rev-vdW-DF2 predicts that SiNH<sub>6</sub>F in No. 160 (remark: doubtful: two programs disagree under rev-vdW-DF2) has a volume of 10.2 Å^3/atom. r2SCAN meta-GGA gives La<sub>2</sub>Sb in No. 139 (+2.4% biaxial strain in the (001) plane) a volume of 34.1 Å^3/atom. In experiments on unstrained La2Sb (I4/mmm), the volume is 32.32 Å³/atom (diffraction). r2SCAN meta-GGA gives Ba<sub>3</sub>RhC<sub>3</sub>N<sub>3</sub> in No. 176 (at 6 GPa) a volume of 19.7 Å^3/atom. GGA-PBEsol predicts that Zr<sub>2</sub>Hf<sub>2</sub>S<sub>7</sub>Se in No. 8 (at 8 GPa) has a volume of 19.8 Å^3/atom. GAM predicts that Hg<sub>3</sub>SSe<sub>2</sub> in No. 156 (+1% uniaxial strain along [0001]) has a volume of 31.4 Å^3/atom. MACE-MPA-0 (machine-learned potential) gives TiTaMo<sub>5</sub> in No. 42 a volume of 16.1 Å^3/atom. PET-OMat-S+D3(BJ) (machine-learned potential) gives double perovskite LiLa<sub>2</sub>RuO<sub>6</sub> (-2% uniaxial strain along [100]) a volume of 12.2 Å^3/atom. Experimentally, unstrained LiLa2RuO6 (P21/c) has a volume of 12.20 Å³/atom (diffraction). rVV10 predicts that C<sub>6</sub>H<sub>10</sub>INO<sub>2</sub> in No. 2 (at 2 GPa) has a volume of 8.9 Å^3/atom. As measured, C6H10INO2 (P-1) at ambient pressure has a volume of 10.57 Å³/atom (293 K, diffraction). HSE06 hybrid DFT gives MgCd<sub>2</sub>SSe<sub>2</sub> in No. 8 a volume of 26.8 Å^3/atom. MACE-MPA-0 (machine-learned potential) gives Ti2Ni6B in Fm-3m a volume of 11.3 Å^3/atom. EAM (force field) gives Au a volume of 17.0 Å^3/atom. In the lab, it shows a volume of 16.88 Å³/atom (293 K, diffraction). r2SCAN meta-GGA predicts that Hf<sub>3</sub>Ta<sub>3</sub>In<sub>2</sub> in No. 107 has a volume of 20.2 Å^3/atom. r2SCAN meta-GGA predicts that LiFeS<sub>2</sub> in No. 122 has a volume of 19.6 Å^3/atom. GGA-PBEsol predicts that Na2TlInBr4 in P2/m (P2/m order with 62% unlike pairs) has a volume of 31.5 Å^3/atom. r2SCAN meta-GGA predicts that W3Ni in Pm-3n has a volume of 14.7 Å^3/atom. SOGGA11 predicts that Rh<sub>4</sub>NiAgAl<sub>6</sub> in No. 12 has a volume of 13.9 Å^3/atom. r2SCAN meta-GGA gives Cd<sub>2</sub>Zr<sub>3</sub>O<sub>8</sub> in No. 12 (+1.5% biaxial strain in the (010) plane) a volume of 14.6 Å^3/atom. r2SCAN meta-GGA predicts that YScN2 in C2/m has a volume of 13.1 Å^3/atom. rev-vdW-DF2 predicts that CTe<sub>2</sub> in No. 136 has a volume of 35.0 Å^3/atom. r2SCAN+D3(BJ) gives C<sub>6</sub>FI<sub>2</sub>N<sub>3</sub>O<sub>6</sub> in No. 5 (-1% uniaxial strain along [001]) a volume of 16.2 Å^3/atom. PET-OMat-S (machine-learned potential) gives LuMn<sub>2</sub>Si<sub>2</sub> in No. 139 a volume of 15.2 Å^3/atom. TM predicts that HfZrSiP in No. 187 has a volume of 18.6 Å^3/atom. rSCAN gives B1 YSe a volume of 23.8 Å^3/atom. As measured, it has a volume of 23.19 Å³/atom (diffraction). MACE-MPA-0 (machine-learned potential) predicts that YScCu2O2Se2 in P4mm has a volume of 16.4 Å^3/atom.